- ferroelectric LiTaO3 in R3c, +2% uniaxial strain along [11-20]: DFT (PBEsol) average volume per atom 11 Å³/atom; vs experimental value: unstrained LiTaO3 (R3c): volume = 10.57 Å³/atom (293 K, diffraction)
- Ta6AlSiC4 in P-6m2, no. 187: LAK mean density of states in a window of roughly ±0.4 eV centred on EF 0.306 states/eV per atom
- W6PtAl in P-4m2, no. 115: DFT (PBEsol) average volume per atom 15 Å³/atom
- tantalum phosphide (TaP) in P-6m2, no. 187, on the lattice of MoP: DFT (PBE) minimum optical phonon frequency ω_min at the Γ point (imaginary modes negative) 411.7 1/cm
- MgCdZnSe3 in P3m1, no. 156, on the lattice of MgCdZnS3: MS2 hole effective mass mh* harmonically averaged over directions 0.371 mₑ
- NaLaTi2O6 in P4/mmm, +2% biaxial strain in the (110) plane: HSE03 theoretical Eg 3.0 eV
- Ag2InSn in P-6m2, no. 187, +1.5% uniaxial strain along [0001]: DFT (r2SCAN) (remark: doubtful) mean carrier speed at the Fermi energy 9.803 10⁵ m/s
- alpha-cristobalite germanium dioxide in P41212, no. 92, -2.4% biaxial strain in the (001) plane: DFT (LDA) strain-induced change in total energy 1.382 meV atom⁻¹, average in-plane stress (tensile positive) -0.629 GPa
- K2Na2OI2 in I4/mmm, no. 139, at 4 GPa: DFT (PBE) theoretical direct band gap 1.632 eV
- EuGe2-type barium disilicide, -1.5% biaxial strain in the (0001) plane: revPBE (remark: without LO-TO splitting) maximum zone-center phonon frequency (no LO-TO splitting) 403 1/cm; vs experimental value: BaSi2 (orthorhombic, Pnma): highest zone-centre phonon = 486 cm⁻¹ (film, Raman microscopy)
- GaAl2PAs2 in P3m1, no. 156, +1.5% uniaxial strain along [0001]: DFT (PBE) (remark: doubtful) average electronic part of the relative permittivity 10.37, directionally averaged long-wavelength refractive index 3.220
- tantalum disulfide (TaS2), two-dimensional crystal, +1.6% biaxial strain in its plane: DFT (PBE) WF 6.0 eV
- Be2Cd2SeTe3 in C2: DFT (PBEsol) average volume per atom 26 Å³/atom
- SrPd2Ge2 in I4/mmm, no. 139: DFT (LDA) mean density of states in a window of roughly ±0.2 eV centred on EF 0.550 states/eV per atom
- HfTi5C3N3 in Cm, no. 8: PET-OMAD-S (machine-learned potential) ΔHf -1.5 eV atom⁻¹
- CuFe in P-6m2, no. 187, -2% biaxial strain in the (10-10) plane: DFT (PBEsol) mean density of states in a window of roughly ±0.2 eV centred on EF 0.762 states/eV per atom, mean carrier speed at the Fermi energy 3.851 10⁵ m/s, spin polarization near EF -30.77 %, maximum atom-resolved spin moment 2.250 μB, strain-induced change in total energy 6.085 meV atom⁻¹, average in-plane stress (tensile positive) -4.985 GPa; vs experimental value: unstrained Fe0.5Cu0.5 (alloy, Fm-3m): ordered moment = 2.35 μB (for Fe, low-temperature saturation magnetization)
- MgHgTe10 in C2/m: WC (remark: doubtful: it includes the strain energy of another functional's geometry) ΔHf 0.0 eV atom⁻¹
- TaOTe in Pmn21, no. 31: DFT (PBEsol) lattice parameter along the a axis 3.548 Å, b 5.335 Å, cell parameter along the c axis 5.592 Å, density 10.18 g/cm^3, mean NN distance 2.292 Å, minimum distance from O to its nearest neighbors 2.047 Å
- Ni3PdSi4 in Pm, no. 6, +2.4% uniaxial strain along [010], other dimensions held: DFT (PBEsol) theoretical Eg 0.0 eV
- RbLaBi in I4/mmm, no. 139: MACE-MPA-0 (machine-learned potential) K0 19 GPa
- CuGe3Te4 in Cmmm, no. 65, +1.6% uniaxial strain along [001]: DFT (PBE) lattice parameter along the a axis 8.197 Å, b 11.72 Å, cell parameter along the c axis 4.217 Å, density 6.489 g/cm^3, mean NN distance 2.895 Å, minimum distance from Ge to its nearest neighbors 2.933 Å
- Y2InGaO6 in P-3m1, no. 164: vdW-DF-C09 electron effective mass 0.22 mₑ
- aluminum phosphide (AlP) in F-43m, no. 216, on the lattice of AlAs: GW (G0W0@PBE) theoretical Eg 2.5 eV; vs experimental value: unstrained AlP (F-43m): band gap = 2.45 eV (300 K, indirect absorption edge)
- Ir4GeSi3 in Pm, no. 6: DFT (PBEsol) average volume per atom 14 Å³/atom
- B20 nickel monosilicide in P213, no. 198, +2.4% uniaxial strain along [001], other dimensions held: optB88-vdW mean density of states in a window of roughly ±0.2 eV centred on EF 0.337 states/eV per atom
- Ti5FeSn2 in Amm2, at 15 GPa: DFT (PBEsol) mean density of states in a window of roughly ±0.2 eV centred on EF 0.987 states/eV per atom, spin polarization near EF 18.91 %, maximum atom-resolved spin moment 1.115 μB
- InGa3O6 in R3, no. 146: GW (G0W0@PBE) theoretical direct band gap 3.866 eV; vs experimental value: In0.5Ga1.5O3 (alloy, monoclinic beta-Ga2O3 type (dominant), C2/m): band gap = 4.55 eV (film)
- LaLuAl2O6 in I-42m, no. 121, at 1.5 GPa: PBE+U average volume per atom 11 Å³/atom
- SnGe3Si12 in Cm, no. 8, +2.4% biaxial strain in the (100) plane, other dimensions held: PET-MAD-S 1.6 (machine-learned potential) strain-induced change in total energy 13.94 meV atom⁻¹, average in-plane stress (tensile positive) 4.141 GPa
- SiSn in Ama2, no. 40: MS2 (remark: doubtful) mean density of states in a window of roughly ±0.2 eV centred on EF 0.044 states/eV per atom
- Li2TaNbO6 in R-3, no. 148: DFT (PBE) hole effective mass mh* harmonically averaged over directions 1.832 mₑ
- PHF2 in P212121, no. 19, -0.75% biaxial strain in the (001) plane: r²SCAN+D3(BJ) average volume per atom 12 Å³/atom